Calculated properties

ZrWO4 (I41/amd) by HSE12 => N(E) within ~0.4 eV of E_F 0.101 states/eV per atom
GeMgN2 (P21/c, no. 14) by r2SCAN-L => calculated smallest direct gap 2.709 eV; vs measured: GeMgN2 (Pna21): band gap 4.28 eV (film, optical transmittance)
Au8Sb (I4/mmm, no. 139), (100) slab, 8.9 Å film by optB88-vdW (remark: doubtful: it includes the strain energy of another functional's geometry) => surface energy γ 1.00 J m⁻²
CaFeNP (P4/nmm, no. 129), Cd_Ca center, 1 in 8 by optB88-vdW => N(E) within ~0.4 eV of E_F 0.370 states/eV per atom
spinel Ga2O4Zn, Hf_Zn center, 1 in 8 by optB86b-vdW (remark: doubtful: it includes the strain energy of another functional's geometry) => energy of substitution -1.00 eV
Au5GaSc6 (Cmmm, no. 65), (010) slab, 14.3 Å film by optB88-vdW => workfunction 3.35 eV
F3N2OSr6 (C2/m, no. 12), (010) slab, 5.6 Å film by PBEsol => calculated energy band gap 0.00 eV
Al2Cu, (010)-oriented film, about 8 Å thick ({110} on the underlying cubic axes), with Co for the outermost Cu by HISS+SOC => calculated energy band gap 0.00 eV